First-principles data

[MACE-MPA-0 (machine-learned potential)] titanium monosilicide (No. 65), uniaxially strained by +1.5% along [001]: cell volume per atom = 14 Å³/atom
[SevenNet-0 (machine-learned potential)] Al5As3Se3 (No. 25), under 1 GPa: cell volume per atom = 24 Å³/atom
[HSE06 hybrid DFT] lithium peroxide (No. 64): cell volume per atom = 9 Å³/atom; vs measured: LiO (P63/mmc): volume 8.37 Å³/atom (diffraction)
[rev-vdW-DF2] ordered In0.125Ga0.875Se0.875S0.125 (No. 156), under 4.5 GPa: cell volume per atom = 23 Å³/atom
[PET-OMat-S (machine-learned potential)] ordered Ni3In0.5Al0.25Ga0.25 (No. 139), (001) plane strained biaxially by -1.6%: cell volume per atom = 12 Å³/atom
[PET-OMat-S (machine-learned potential)] tungsten (No. 223), uniaxially strained by -1.5% along [110]: cell volume per atom = 16 Å³/atom; vs measured: unstrained W (Pm-3n): volume 16.42 Å³/atom (diffraction)
[HSE06 hybrid DFT] TiMo3 (No. 225), under 5 GPa: cell volume per atom = 15 Å³/atom
[r2SCAN meta-GGA] PbGeTeO6 (No. 188): cell volume per atom = 14 Å³/atom
[SOGGA] Mn2CuIn3 (No. 123): cell volume per atom = 16 Å³/atom
[r2SCAN meta-GGA] lanthanum antimonide (No. 216): cell volume per atom = 48 Å³/atom; vs measured: LaSb (Fm-3m): volume 34.17 Å³/atom (diffraction)
[DFT (PBEsol)] Mg2SSe (P4/mmm): cell volume per atom = 19 Å³/atom
[SevenNet-0 (machine-learned potential)] Fe4CoSn2 (R-3m), at 3 GPa: cell volume per atom = 14 Å³/atom
[DFT (PBEsol)] Ti3Co2Si3 (Cmcm), +1.2% uniaxial strain along [010]: cell volume per atom = 13 Å³/atom
[HSE06+D3(BJ)] tantalum disulfide (No. 166): cell volume per atom = 18 Å³/atom; vs measured: TaS2 (Fmm2): volume 35.06 Å³/atom (diffraction)
[EAM (force field)] Fe5Co3Ni6 (No. 8): cell volume per atom = 11 Å³/atom
[r2SCAN meta-GGA] Pt2Si (P-62m): cell volume per atom = 15 Å³/atom; vs measured: Pt2Si (I4/mmm): volume 15.49 Å³/atom (diffraction)
[r2SCAN meta-GGA] Ca3ZnO (No. 221), (110) plane strained biaxially by +2%: cell volume per atom = 23 Å³/atom
[PBE0] LaOsSbO6 (No. 149): cell volume per atom = 14 Å³/atom
[r2SCAN meta-GGA] La2Pt3ZnSn4 (No. 115), (001) plane strained biaxially by +1.5%: cell volume per atom = 23 Å³/atom
[DFT (PBEsol)] ordered Mg0.6Zn0.4Se0.4Te0.6 (No. 44): cell volume per atom = 28 Å³/atom
[HSE06+D3] C6H6IN (P21/m): cell volume per atom = 12 Å³/atom
[r2SCAN meta-GGA] V10Ru (No. 12), (001) plane strained biaxially by -1%: cell volume per atom = 13 Å³/atom
[DFT (PBEsol)] GaAl5P5Sb (No. 156): cell volume per atom = 22 Å³/atom
[GFN1-xTB (tight binding)] NbMoWReSe8 (No. 25), (010) plane strained biaxially by +1.5%: cell volume per atom = 19 Å³/atom
[r2SCAN meta-GGA] UMn2Ge2 (No. 139) (remark: doubtful): cell volume per atom = 19 Å³/atom; vs measured: volume 17.12 Å³/atom (diffraction)
[DFT (PBEsol)] HfIrSi (Pnma): cell volume per atom = 15 Å³/atom
[DFT (PBEsol)] CaLuSeS (No. 99): cell volume per atom = 21 Å³/atom
[HSE12s] FeB (P-6m2): cell volume per atom = 8 Å³/atom; vs measured: FeB (Pnma): volume 8.23 Å³/atom (300 K, diffraction)
[PET-OMat-S+D3(BJ) (machine-learned potential)] C8H18N2O4 (No. 12), under 2 GPa: cell volume per atom = 7 Å³/atom; vs measured: C8H18N2O4 (C2/m) at ambient pressure: volume 8.38 Å³/atom (298 K, diffraction)
[DFT (PBEsol)] CaOF (No. 12), (001) plane strained biaxially by +1.2%: cell volume per atom = 13 Å³/atom
[optPBE-vdW] MgCoCuZn (Pmmm): cell volume per atom = 13 Å³/atom
[DFT (PBEsol)] Ag3Zn6Ga2BO12 (No. 23), (010) plane strained biaxially by +0.75%: cell volume per atom = 12 Å³/atom